Simulation summary

Compound, Space group, experimental value, Method, Average volume per atom [Å³/atom]
HgMgS4Zn2, "I-42m, no. 121", -, HSE06, 22.0
Bi4S3Te3, "Cm, no. 8", -, rev-vdW-DF2, 30.5
S2Sc2Se, "Immm, no. 71", -, r2SCAN, 22.8
AgCa, "Cmcm, no. 63", volume 27.22 Å³/atom (diffraction), optB86b-vdW, 26.0
Sc3CuSi2, Pnma, -, r2SCAN+rVV10, 18.2
BS2Tl, "R-3m, no. 166", volume 20.49 Å³/atom (diffraction), r2SCAN+rVV10, 20.5
Ag4O3, "I4_1/amd, no. 141", -, r2SCAN, 16.1
Ca2BiO2(AsO4), Cmc21, volume 14.75 Å³/atom (diffraction), HSE06, 14.9
Sm2Te3 (samarium(III) telluride), "Pnma, no. 62", -, r2SCAN, 32.0
MgGa2SiN4, I-42m, -, r2SCAN, 11.0
BiLi2Ni3O8, "P4_332, no. 212", -, r2SCAN+U, 10.5
Y2Rh3In, R-3m, -, r2SCAN, 19.1
Hg6Th, "P4/mmm, no. 123", -, r2SCAN, 25.7
PTeZr2, "R3m, no. 160", -, r2SCAN, 21.6
GaS2Y3, "C2/m, no. 12", -, HSE06, 22.7
GeK2Se4, "P2_1/c, no. 14", -, r2SCAN+rVV10, 29.7